Calculated properties

At the r²SCAN level, BaCaZnSn in F-43m shows a convex hull distance ΔE_hull of 158 meV per atom, an E_coh of 2.72 eV per atom, a mass density of 4.71 g/cm^3 and a formation energy with SOC of -0.504 eV per atom.

As measured, Yb3O4Br (phase not stated) has a density of 8.367 g/cm³ (orthorhombic). According to r²SCAN, Yb₃O₄Br in Cmcm, No. 63 has a convex hull distance ΔE_hull of 20 meV per atom, an E_coh of 5.56 eV per atom, a mass density of 8.41 g/cm^3 and a formation energy with SOC of -3.258 eV per atom.

As measured, AgC3N2H6S (P-1) has a volume of 11.31 Å³/atom (293 K, diffraction). According to r2SCAN+rVV10, AgC3N2H6S in P-1 has a volume per atom of 10.6 Å³/atom.

At the r²SCAN level, the 119Sn Mössbauer spectrum of Sr2Pt4Al3Sn in P-4m2 shows a Sn Mössbauer shift δ (w.r.t. CaSnO₃ or SnO₂) of 1.63 mm/s, a Sn quadrupole splitting of 0.29 mm/s, an electric field gradient V_zz at Sn of -3.53 ×10²¹ V/m² and an EFG asymmetry (Sn) of 0.00.

According to r²SCAN, Ce₂Ir₅B₂ in R3̄m, No. 166 has a bare intraband plasma frequency ħω_p of 1.68 eV, a lowest principal unscreened plasma frequency of 1.60 eV, a lowest-energy plasmon of 13.99 eV, a solar absorptivity of the opaque material of 40 %, a visible light transmittance of a 10 nm film of 15 % and a hyperbolic bandwidth of 0.00 eV.

According to HSE, C₄H₅NO₃ in P2₁2₁2₁, No. 19 has a calculated direct gap E_g^dir of 5.82 eV and a calculated SOC-corrected band gap of 5.82 eV.

At the r²SCAN level, Mn2P in Pnma shows a heat of formation of -0.55 eV per atom.

At the r2SCAN+rVV10 level, Sr₂Pd₃Bi₄ in Fmmm, No. 69 shows a D(E_F) of 0.46 per eV per atom.